First-principles data

PbSiGe₂ in P-4m2, no. 115 (uniaxially strained by +1% along [110]) was studied in AM05, where its volume per atom equals 26.3 Å^3/atom. In₆As₅N in P31m, no. 157 (biaxial ε∥ = -2.4%, (0001) plane) was studied in GGA-PBEsol, where its volume per atom equals 24.7 Å^3/atom. Within WC, MnFe₂Co₂Ni₇ in Pmmm, no. 47 is found to have a magnetization M of 1.34 Bohr magnetons per atom. MnCoPt₆ in P4mm, no. 99 was studied in vdW-DF-cx (remark: doubtful: it includes the strain energy of another functional's geometry), where its heat of formation equals -0.17 eV per atom. Within rev-vdW-DF2, TiReS₄ in P-6m2, no. 187 (under 2 GPa) is found to have a D(E) averaged from about 0.2 eV below to about 0.2 eV above EF of 0.737 states/eV per atom. Ba2ZrPbO6 in P4/mmm was studied in GGA-PBE, where its lowest ω_opt(Γ) (< 0 if imaginary) equals 70.09 1/cm. GaAlSb₂ in R3m, no. 160 (biaxial ε∥ = +1%, (0001) plane) was studied in PET-MAD-S 1.6 (machine-learned potential), where its lowest ω_opt(Γ) (< 0 if imaginary) equals 45.57 1/cm. Zn₇S₆Se in Imm2, no. 44 was studied in DFT-LDA, where its heat of formation equals -0.90 eV per atom. AuAl₅S₈ in F-43m, no. 216 was studied in GGA-PBE, where its bulk modulus K equals 87 GPa. HfZr₄N₅ in Immm, no. 71 was studied in GGA-PBEsol, where its D(E) averaged from about 0.2 eV below to about 0.2 eV above EF equals 0.308 states/eV per atom. Within MEAM (force field), CoFe in R-3m, no. 166 is found to have a volume per atom of 11.6 Å^3/atom. In the lab, CoFe (Pm-3m) shows a volume of 11.66 Å³/atom (diffraction). Within PBE+D3(BJ), W2S3Se in Pmm2 (+2% uniaxial strain along [001]) (remark: without LO-TO splitting) is found to have a maximum zone-center phonon frequency (no LO-TO splitting) of 426 1/cm. Within PBE0@PBE, SnGeSi₁₄ in P-42m, no. 111 (uniaxially strained by -1.5% along [100]) is found to have a computed direct band gap of 1.331 eV. Bi₂Se₃ in Pnma, no. 62 (biaxial ε∥ = -1%, (100) plane) was studied in PBE+D3(BJ) (remark: doubtful), where its directionally averaged hole effective mass (harmonic mean) equals 0.308 m_e. Experiment gives unstrained Bi2Se3 (R-3m) a hole mass of 0.25 m_e (cyclotron mass, B perpendicular to c). TaWN2 in P3m1 was studied in PET-MAD-S 1.6 (machine-learned potential), where its volume per atom equals 12.4 Å^3/atom. TaC in P63/mmc was studied in LAK, where its volume per atom equals 13.4 Å^3/atom. Measurements on TaC (Fm-3m) find a volume of 11.04 Å³/atom (diffraction). 3R-GaSe was studied in PET-OMAD-S+D3(BJ) (machine-learned potential), where its heat of formation equals -0.52 eV per atom. In the lab, GaSe (phase not stated) shows a formation enthalpy of -158.99 kJ/mol (298 K). GaAlO₃ in R-3c, no. 167 was studied in GGA-PBE, where its computed electronic band gap equals 2.87 eV. Experiment gives GaAlO3 (alloy, R-3c) a band gap of 6.45 eV (film, XPS energy-loss onset). Within RPBE, K₂TaNbO₆ in P4/mmm, no. 123 is found to have a heat of formation of -2.59 eV per atom. ZrTi₃O₈ in C2/m, no. 12 (under 6 GPa) was studied in r²SCANh, where its computed direct band gap equals 3.327 eV. Within GGA-PBE, Sn2GeSe3 in P-3m1 (-1.5% biaxial strain in the (10-10) plane) is found to have a volume per atom of 25.8 Å^3/atom. ScGa2BN4 in Pm was studied in GGA-PBE, where its average distance from the Ga site to its 4 nearest neighbors equals 1.958 Å. Cu₃TeS₃Cl in R3m, no. 160 (biaxial ε∥ = +0.5%, (11-20) plane) was studied in SevenNet-0 (machine-learned potential), where its volume per atom equals 20.6 Å^3/atom. Measurements on unstrained Cu3TeS3Cl (R3m) find a volume of 20.34 Å³/atom (293 K, diffraction). Within vdW-DF-cx, MgZnO2 in R-3m is found to have a relative energy E_rel (reference: R3m structure) of -93.26 meV per atom.